Compound  Space group  System  Functional  Remark  Result  experimental value
hexagonal MoSe2 (molybdenum(IV) selenide)  P-6m2, No. 187  1 GPa  rev-vdW-DF2  -  effective mass of electrons 0.62 m0  MoSe2 (P63/mmc): electron mass 0.8 m_e (monolayer)
rhombohedral ZnGeN2 (zinc germanium dinitride)  R-3m, No. 166  -  GGA-PBEsol  -  average Fermi velocity 3.072 10⁵ m/s  -
cubic PdTlF3  Pm-3m, No. 221  -  LDA  -  density of states within about 0.2 eV of the Fermi energy 0.292 states/eV per atom  -
Ni3N  P6322  -3% uniaxial strain along [11-20], other dimensions held  PBEsol+DMFT  -  largest long-lived d-shell local moment in the paramagnetic state 0.077 μB; largest instantaneous d-shell moment m_inst 1.071 μB; mass enhancement factor 1.505  -
rhombohedral In2SrBa  R3m, No. 160  -  r²SCAN  -  formation energy from the elements -0.46 eV/atom  -
orthorhombic NiVSi  Pnma, No. 62  under biaxial strain of -3% in the (010) plane, other dimensions fixed  r²SCAN  -  density of states within about 0.4 eV of the Fermi energy 0.705 states/eV per atom; ⟨σ∥⟩ (tension positive) -16.07 GPa  -
rhombohedral InSrB2O6  R-3, No. 148  -  RPA@r2SCAN  doubtful: it includes the strain energy of another functional's geometry  formation energy from the elements -2.40 eV/atom  -
InSiTe3  -  two-dimensional (2D) nanosheet  HSEsol  -  effective mass of electrons 0.33 m0  -
tetragonal Ni4Pt  I4/m, No. 87  +2.4% equibiaxial strain in (001)  MS2  -  density of states within about 0.2 eV of the Fermi energy 1.068 states/eV per atom; spin polarization P close to the Fermi level -69.37 %; largest single-site spin moment (m_max) 0.903 μB  -
triclinic C2H7N3O2  P-1, No. 2  2 GPa  HSE06+D3  -  mean atomic volume 7.2 Å³/atom  C2H7N3O2 (P-1) at ambient pressure: volume 7.98 Å³/atom (293 K, diffraction)
trigonal Ga4P2AsSb  P3m1, No. 156  -  r²SCAN  -  formation energy from the elements -0.36 eV/atom  -
orthorhombic Co2IrNb  Amm2, No. 38  -  MACE-MPA-0 (machine-learned potential)  -  formation energy from the elements -0.28 eV/atom  -